According to PET-OMat-S (machine-learned potential), orthorhombic VNbO4 (Cmmm, orthorhombic) has a volume of 11.6 Å³ per atom. At the GFN1-xTB (tight binding) level, cubic Cu7Cd (Fm-3m, cubic) shows a volume of 14.5 Å³ per atom. At the HSEsol+SOC level, cubic Cd3MgO (Pm-3m, cubic) shows a calculated band gap of 0.00 eV. At the HSE06 level, a sheet of ZrO2 shows an ionization energy of 8.89 eV. According to HLE16, half-Heusler TiNiGe has an electron effective mass of 0.78 electron masses. At the WC level, hexagonal SrLiSb (P63/mmc, hexagonal) (remark: without LO-TO splitting) shows a highest zone-center phonon of 388 cm⁻¹. According to r²SCAN, In4Al2P3Sb2As (R3) (-1.5% biaxial strain in the (10-10) plane) has a volume of 26.6 Å³ per atom. At the WC level, TaPd (P4/nmm) (-1% uniaxial strain along [100]) shows a density of states within about 0.2 eV of the Fermi level of 0.561 states/eV per atom and a mean Fermi velocity of 4.431 10⁵ m/s. According to r²SCAN, orthorhombic Ga2GeO5 (Pnnm, orthorhombic) has a calculated smallest direct gap of 3.172 eV. According to SevenNet-l3i5 (machine-learned potential), tetragonal Ti4AuIn3 (P4/mmm, tetragonal) has a lowest optical phonon at the zone centre (negative if imaginary) of 43.48 cm⁻¹. According to MACE-MPA-0 (machine-learned potential), corundum-type Mg4Ta2O9 (-1.5% isotropic strain within the (0001) plane) has a volume of 10.9 Å³ per atom. When unstrained Mg4Ta2O9 (P-3c1) is measured, the volume is 10.82 Å³/atom (diffraction). At the SCAN level, AgAlGeO4 (I-4) shows an electron effective mass of 0.52 electron masses. At the MACE-MPA-0 (machine-learned potential) level, monoclinic GaNbO4 (P2/c, monoclinic) shows a formation energy of -2.42 eV per atom. According to PBEsol+SOC, hexagonal Ti5Ta (P-62m, hexagonal) has a density of states within about 0.2 eV of the Fermi level of 1.478 states/eV per atom. According to optB88-vdW, cubic Cs2SeI6 (Fm-3m, cubic) (remark: doubtful: it includes the strain energy of another functional's geometry) has a formation energy of -1.12 eV per atom. According to GGA-PBEsol, Co5CuAg6 (Cmmm) has a longitudinal speed of sound in a polycrystal of 4.595 km/s, a transverse speed of sound in a polycrystal of 2.247 km/s and an elastic Debye temperature of 313.0 K. At the r²SCAN level, tetragonal Pd4Cd3Al (I4/mmm, tetragonal) (remark: doubtful) shows a bulk modulus of 121 GPa. At the r²SCAN level, monoclinic Mg5B3O9F (Cm, monoclinic) shows a calculated band gap of 5.12 eV. According to PET-MAD-S 1.6 (machine-learned potential), tetragonal Sr2Ca2SbBiSe (I4mm, tetragonal) has a formation energy of -1.43 eV per atom. According to PET-OMat-S (machine-learned potential), tetragonal Ni2AgSb (P4/mmm, tetragonal) has a lowest optical phonon at the zone centre (negative if imaginary) of 16.25 cm⁻¹. At the rev-vdW-DF2 level, monoclinic Pd3TiTeSe7 (Cm, monoclinic) (constrained to the Pt3TiTeSe7 lattice) shows a density of states within about 0.4 eV of the Fermi level of 0.406 states/eV per atom. According to GW (G0W0 from HSE06), Pb2CdS2Se (Imm2) has a calculated band gap of 1.27 eV. According to HISS+SOC, orthorhombic Sr4AuZn3 (Pmm2, orthorhombic) (-1% isotropic strain within the (001) plane) has a calculated band gap of 0.00 eV. At the r²SCAN level, orthorhombic Ba3Fe2CuO8 (Pmmm, orthorhombic) shows a magnetic moment of 0.59 μB per atom. At the HSE06 level, monoclinic SrY2Te4 (P2/m, monoclinic) shows a calculated band gap of 1.37 eV. At the PET-OMat-S (machine-learned potential) level, tetragonal W5TaNi2 (P-4m2, tetragonal) shows a volume of 15.2 Å³ per atom. According to r²SCAN, orthorhombic VO2 (Pbcn, orthorhombic) has a reflectance at 589 nm of 10.83 %, a refractive index at 589 nm of 1.787, an extinction coefficient at 589 nm of 0.499, a refractive index at 193 nm of 1.911 and an extinction coefficient at 193 nm of 1.254. In experiments on VO2 (P21/c), the refractive index is 2.76 (at 3400 nm). At the GGA-PBEsol level, trigonal Cr4FeAl2O (P-3m1, trigonal) shows a magnetic moment of 0.25 μB per atom. At the HSE06 level, monoclinic Mg2Pb3GeSn2Te8 (C2/m, monoclinic) shows a mean distance from the Te site to its 6 nearest neighbours of 3.141 Å. At the r²SCAN level, tetragonal Lu2WMo (P4mm, tetragonal) (-2% isotropic strain within the (100) plane) shows a lattice constant c of 7.851 Å, a density of 12.52 g/cm³, a mean distance to the nearest neighbour of 2.825 Å, a shortest distance from Lu to its first shell of neighbours of 2.961 Å, a longest distance from Lu to its first shell of neighbours of 3.580 Å and a strain normal to the (100) plane of 0.864 %. At the vdW-DF-cx level, cubic CoSn (Pm-3m, cubic) shows a bulk modulus of 135 GPa. According to r2SCAN+D3(BJ), orthorhombic CAuClSe (Cmcm, orthorhombic) (-1.5% biaxial (010) strain at constant perpendicular cell length) has a calculated smallest direct gap of 2.021 eV.